| compound | symmetry | case | theory | result | measured |
|---|---|---|---|---|---|
| SrP₂V₂O₈ | #148 | - | PBE+U | cell length a 4.904 Å; c-axis length 22.88 Å | - |
| LaInPb | #109 | - | PBE | cell length a 4.551 Å; c-axis length 18.89 Å; crystal density 7.824 g/cm3; average nearest-neighbor distance 3.090 Å | - |
| TaCuAl | #38 | at p = 6 GPa | r2SCAN | cell length a 7.949 Å; unit-cell parameter b 4.979 Å; c-axis length 8.440 Å; crystal density 10.80 g/cm3; average nearest-neighbor distance 2.529 Å; shortest Ta–neighbor distance in the first coordination shell 2.819 Å | - |
| HfNiSi₂ | #51 | - | PBE | cell length a 7.148 Å; unit-cell parameter b 3.563 Å; c-axis length 4.765 Å; crystal density 8.028 g/cm3; average nearest-neighbor distance 2.447 Å | - |
| PtNiAl3 | P3m1 | -0.5% biaxial strain in the (11-20) plane | PBEsol | cell length a 4.097 Å; c-axis length 5.015 Å; crystal density 7.591 g/cm3; average nearest-neighbor distance 2.460 Å; shortest Pt–neighbor distance in the first coordination shell 2.488 Å; longest Pt–X distance (X = first-shell neighbor) 2.831 Å | - |
| W₄SeTe₇ | #156 | - | rev-vdW-DF2 | cell length a 3.505 Å; c-axis length 27.98 Å; crystal density 9.523 g/cm3; average nearest-neighbor distance 2.707 Å | - |
| BaSrTi₂O₆ (BST50) | #6 | - | PBE | cell length a 3.968 Å; unit-cell parameter b 5.669 Å; c-axis length 5.702 Å; crystal density 5.394 g/cm3; average nearest-neighbor distance 2.046 Å; conventional unit cell angle β 90.25 ° | - |
| Y₂CdSe₄ | #156 | at p = 0.5 GPa | PBEsol | cell length a 4.649 Å; c-axis length 12.09 Å; crystal density 4.447 g/cm3; average nearest-neighbor distance 2.629 Å; shortest Se–neighbor distance in the first coordination shell 2.481 Å; longest Se–X distance (X = first-shell neighbor) 2.886 Å | - |
| Tm₃YCo₂Ga₆ | #194 | - | PBE | cell length a 8.709 Å; c-axis length 6.929 Å | - |
| TaNbCN | P63mc | - | PBEsol | cell length a 3.101 Å; c-axis length 10.54 Å; crystal density 11.35 g/cm3; average nearest-neighbor distance 2.182 Å; shortest N–neighbor distance in the first coordination shell 2.267 Å; longest N–X distance (X = first-shell neighbor) 2.324 Å | - |
| Pd₂NiGe₂Si | #115 | -1.2% (001) biaxial strain | PBEsol | cell length a 3.306 Å; c-axis length 7.846 Å; crystal density 8.614 g/cm3; average nearest-neighbor distance 2.474 Å; shortest Ge–neighbor distance in the first coordination shell 2.542 Å; longest Ge–X distance (X = first-shell neighbor) 2.938 Å | - |
| Ni | Fm-3m | no spin | PBEsol | cell length a 3.456 Å; crystal density 9.448 g/cm3; average nearest-neighbor distance 2.443 Å | Ni (fcc, Fm-3m): a = 3.524 Å (298 K), density = 8.91 g/cm³ (298 K) |
| Sn3GeSi2N8 | Pm | - | PBEsol | cell length a 8.233 Å; unit-cell parameter b 3.176 Å; c-axis length 8.263 Å; crystal density 5.272 g/cm3; average nearest-neighbor distance 1.843 Å; conventional unit cell angle β 119.5 ° | - |
| AlInGa₂S₆ | #146 | +1.2% (0001) biaxial strain | PBEsol | cell length a 6.299 Å; c-axis length 16.64 Å; crystal density 4.125 g/cm3; average nearest-neighbor distance 2.428 Å; shortest In–neighbor distance in the first coordination shell 2.540 Å; longest In–X distance (X = first-shell neighbor) 2.697 Å | - |
| CdZnSSe | #156 | +0.5% (0001) biaxial strain | PBE | cell length a 4.140 Å; c-axis length 6.736 Å; crystal density 4.796 g/cm3; average nearest-neighbor distance 2.446 Å; shortest Cd–neighbor distance in the first coordination shell 2.555 Å; longest Cd–X distance (X = first-shell neighbor) 2.680 Å | - |
| V₆O₇F₅ | #38 | Amm2 ordered phase, 62% dissimilar pairs | PBEsol | cell length a 8.721 Å; unit-cell parameter b 6.329 Å; c-axis length 6.835 Å; crystal density 4.512 g/cm3; average nearest-neighbor distance 1.922 Å | - |
| Si₃CGe₂ | #156 | - | PBEsol | cell length a 3.643 Å; c-axis length 9.113 Å; crystal density 3.828 g/cm3; average nearest-neighbor distance 2.152 Å; shortest Ge–neighbor distance in the first coordination shell 2.309 Å; longest Ge–X distance (X = first-shell neighbor) 2.387 Å | - |
| La₂NiSnO₆ | #14 | +1.5% (001) biaxial strain | PBE | cell length a 5.740 Å; unit-cell parameter b 5.908 Å; c-axis length 9.761 Å; crystal density 6.790 g/cm3; average nearest-neighbor distance 2.162 Å; shortest O–neighbor distance in the first coordination shell 2.079 Å | - |
| GeBiSb₃Te₇ | #156 | +1.5% (0001) biaxial strain | rev-vdW-DF2 | cell length a 4.390 Å; c-axis length 23.35 Å; crystal density 6.561 g/cm3; average nearest-neighbor distance 3.060 Å; shortest Sb–neighbor distance in the first coordination shell 3.042 Å; longest Sb–X distance (X = first-shell neighbor) 3.211 Å | - |
| ZrTi₂GeO₈ | #3 | uniaxial [010] strain of -1.5% | PBE | cell length a 5.446 Å; unit-cell parameter b 5.338 Å; c-axis length 5.721 Å; crystal density 4.399 g/cm3; average nearest-neighbor distance 1.935 Å; shortest Zr–neighbor distance in the first coordination shell 2.045 Å | - |
| TiNiSi₄ | #38 | - | PBEsol | cell length a 3.591 Å; unit-cell parameter b 3.519 Å; c-axis length 12.41 Å; crystal density 4.635 g/cm3; average nearest-neighbor distance 2.452 Å | - |
| La₂FeCoO₆ | #2 | uniaxial [100] strain of +4.5% | PBEsol | cell length a 5.618 Å; unit-cell parameter b 5.396 Å; c-axis length 5.416 Å; crystal density 7.130 g/cm3; average nearest-neighbor distance 2.010 Å; shortest O–neighbor distance in the first coordination shell 1.890 Å | - |
| Si₂O₃H₂ | #148 | - | r²SCAN+D3(BJ) | cell length a 8.863 Å; c-axis length 14.76 Å; crystal density 2.108 g/cm3; average nearest-neighbor distance 1.526 Å | a = 9.131, c = 15.357 Å (diffraction), density = 1.88 g/cm³ (293 K) |
| WTiO₄ | #65 | uniaxial [100] strain of +4.5% | PBE | cell length a 6.986 Å; unit-cell parameter b 6.945 Å; c-axis length 2.822 Å; crystal density 7.173 g/cm3; average nearest-neighbor distance 2.021 Å; shortest W–neighbor distance in the first coordination shell 2.023 Å | - |